Simulation summary

formula	symmetry	system	functional	remark	result	lab value
tetradymite-type Bi2SeTe2	R-3m	-	r2SCAN+D3(BJ)	-	formation energy -0.34 eV/atom	formation enthalpy = -102 kJ/mol (at 298 K, by electromotive force measurements)
Pt2SSeTe2	Pm	(001) in-plane biaxial strain of +2%, no out-of-plane cell relaxation	DFT-LDA	-	density of states within about 0.2 eV of the Fermi level 0.329 states/eV per atom	-
AlCr2VO6	R3	-	PW91	not the ground state	calculated band gap 0.20 eV	-
WC-type NbN	P-6m2	-2.4% biaxial strain in the (10-10) plane	DFT (PBE)	-	density of states within about 0.2 eV of the Fermi level 0.124 states/eV per atom	-
CuInCl4	P2/m	-	DFT-LDA	-	volume 21.2 Å³/atom	-
WZrS4	Pc	with the lattice vectors of ZrWSe4	r2SCAN meta-GGA	-	density of states within about 0.4 eV of the Fermi level 0.499 states/eV per atom	-
Pb2SeTe	R-3m	-0.5% biaxial strain in the (0001) plane	DFT (PBE)	-	strain normal to the (0001) plane 0.514 %	-
ZrCo2Si2	I4/mmm	-2.25% uniaxial strain parallel to [110]	r2SCAN meta-GGA	without LO-TO splitting	highest zone-center phonon 515 cm-1	-
GeSn5O6	Cm	-	HSE06@PBE	-	calculated band gap 1.13 eV	-
Al7YN8	Cmmm	-	SevenNet-0 (machine-learned potential)	-	formation energy -1.17 eV/atom	-
Ga2Ti2Ca	P4/nmm	-	DFT (PBEsol)	-	formation energy -0.14 eV/atom	-
Ni4Pt3Fe5	Pm	-	EAM (force field)	-	volume 11.7 Å³/atom	-
SrNi2In3	P6/mmm	-	DFT (PBE)	-	lattice constant a 10.04 Å; lattice constant c 4.367 Å	-
VTiMoNbSi4	Pmm2	-	DFT (PBEsol)	-	volume 14.4 Å³/atom	-
Al4Ni2W3	C222	-	DFT-LDA	-	density of states within about 0.2 eV of the Fermi level 0.707 states/eV per atom	-
SnTi3S8	-	sheet	HSEsol	-	electron affinity 6.24 eV	-